Simulation summary

Compound & Space group & System & Theory & Remark & Result & experimental value \\
\hline
TaNbC2 & P-6m2 & - & vdW-DF-cx & - & N(E) within ~0.2 eV of E$_F$ 0.448 states/eV per atom & - \\
SnSSe & - & 2D sheet, uniaxial strain of +2.25% in the sheet plane, transverse to the shortest primitive vector, no Poisson relaxation & DFT-LDA & - & ionisation energy 6.37 eV & - \\
Al$_4$PAs$_2$Sb & P3m1, no. 156 & - & MACE-MPA-0+D3(BJ) (machine-learned potential) & - & ΔE$_f$ -0.34 eV atom⁻¹ & - \\
Li2Ga2SSe3 & P3m1 & - & r2SCAN+D4 & - & volume 20.0 A^3/atom & - \\
2H-WS2 & P63/mmc & -1.5% biaxial strain in the (0001) plane & optB88-vdW & without LO-TO splitting & top zone-centre optical mode 432 cm⁻¹ & WS2 (P63/mmc): highest zone-centre phonon 438 cm⁻¹ (at 300 K, by infrared reflectance, on a pressed pellet) \\
Zr2InBiTe2 & P-4m2 & - & DFT (PBEsol) & - & ρ 8.629 g/cm^3; average nearest-neighbor distance ⟨d$_{NN}$⟩ 2.997 Å; unit-cell parameter a 4.103 Å; lattice constant c 8.702 Å; In-site bond length averaged over the 8 nearest neighbours 3.008 Å & - \\
MgAg & Cmcm & - & PET-MAD-S 1.6 (machine-learned potential) & - & ΔE$_f$ -0.15 eV atom⁻¹ & MgAg (β-brass type): formation enthalpy -36.9 kJ/mol (273 K) \\
Pr$_2$O$_2$Se & P$\bar{3}$m1, no. 164 & - & DFT-LDA & - & magnetic moment per atom 0.80 Bohr magnetons per atom & - \\
Al$_4$Co & R$\bar{3}$m, no. 166 & - & LAK & - & magnetic moment per atom 0.24 Bohr magnetons per atom & - \\
MgSnO$_2$ & P4mm, no. 99 & - & r2SCAN+D3(BJ) & - & unit-cell parameter a 3.815 Å; lattice constant c 4.735 Å; ρ 4.218 g/cm^3; average nearest-neighbor distance ⟨d$_{NN}$⟩ 2.035 Å & - \\
AlCr$_4$S$_8$ & F$\bar{4}$3m, no. 216 & cell parameters taken from Mo$_4$AlS$_8$ & BLYP & - & magnetic moment per atom 0.78 Bohr magnetons per atom & - \\
Si5C4Ge & Imm2 & - & r2SCAN meta-GGA & - & unit-cell parameter a 3.159 Å; unit-cell parameter b 16.44 Å; lattice constant c 4.592 Å; ρ 3.636 g/cm^3; average nearest-neighbor distance ⟨d$_{NN}$⟩ 1.943 Å & - \\
B1 InN & - & - & revPBE & - & G$_{Hill}$ 91.31 GPa; Young's modulus (Voigt–Reuss–Hill average) 228.2 GPa; single-crystal elastic constant C11 235.8 GPa; single-crystal elastic constant C12 109.8 GPa; single-crystal elastic constant C44 117.1 GPa; Voigt-Reuss-Hill Poisson ratio ν$_{VRH}$ 0.249 & - \\
Al$_2$Ga$_2$N$_3$P & P3m1, no. 156 & - & PET-OMat-S (machine-learned potential) & - & ΔE$_f$ -0.70 eV atom⁻¹ & - \\
Pb2SeTe & R-3m & -0.5% biaxial strain in the (0001) plane & PET-OMat-S (machine-learned potential) & - & volume 32.5 A^3/atom & - \\
PbCsBr$_2$I & P4/mmm, no. 123 & atomic ordering with P4/mmm symmetry & DFT (PBEsol) & - & unit-cell parameter a 5.867 Å; lattice constant c 6.265 Å; ρ 4.826 g/cm^3; average nearest-neighbor distance ⟨d$_{NN}$⟩ 3.216 Å & - \\
In$_6$Ni$_4$Rb & P$\bar{6}$m2, no. 187 & - & r2SCAN meta-GGA & - & N(E) within ~0.4 eV of E$_F$ 0.477 states/eV per atom & - \\
ZnMg$_3$O$_4$ & P3m1, no. 156 & (11$\bar{2}$0) biaxial strain, ε = +1.5% & DFT (PBEsol) & - & directional harmonic mean hole mass ⟨1/m$_h$*⟩⁻¹ 1.006 m_0; strain-induced change in total energy 2.667 meV per atom; average of the two in-plane principal stresses (tension taken as positive) 2.574 GPa & - \\
WTaCP & P3m1, no. 156 & - & PET-OMAD-S (machine-learned potential) & - & single-crystal elastic constant C11 212.8 GPa; single-crystal elastic constant C12 229.6 GPa; single-crystal elastic constant C13 131.6 GPa; single-crystal elastic constant C33 272.7 GPa; single-crystal elastic constant C44 25.53 GPa & - \\
Al$_3$ScN$_4$ & Pm$\bar{3}$m, no. 221 & uniaxial strain ∥ [110]: +3%, transverse dimensions constant & DFT (PBEsol) & without LO-TO splitting & top zone-centre optical mode 695 cm⁻¹ & - \\
SiGe & Cm, no. 8 & +0.8% strain applied along the [010] axis & revTPSS & - & computed E$_g$^dir 0.814 eV & - \\
Ti$_2$ZrHfO$_8$ & Pm, no. 6 & - & HSE06 hybrid DFT & - & computed E$_g$^dir 5.063 eV & - \\
BiSb & R3m, no. 160 & uniaxial strain ∥ [0001]: +4.5%, transverse dimensions constant & DFT-LDA & - & strain-induced change in total energy 8.756 meV per atom; σ (uniaxial, tension positive) 2.018 GPa & - \\
ZrO$_2$ & P4$_2$/nmc, no. 137 & +3% strain applied along the [001] axis & DFT (PBEsol) & - & unit-cell parameter a 3.576 Å; lattice constant c 5.331 Å; ρ 6.003 g/cm^3; average nearest-neighbor distance ⟨d$_{NN}$⟩ 2.065 Å; shortest O–neighbor distance in the first coordination shell 2.065 Å; longest center-to-vertex distance in the O coordination polyhedron 2.065 Å & unstrained ZrO2 (tetragonal, P42/nmc): a = 5.11 Å (face-centred fluorite-type cell), density 6.1 g/cm³ (theoretical density) \\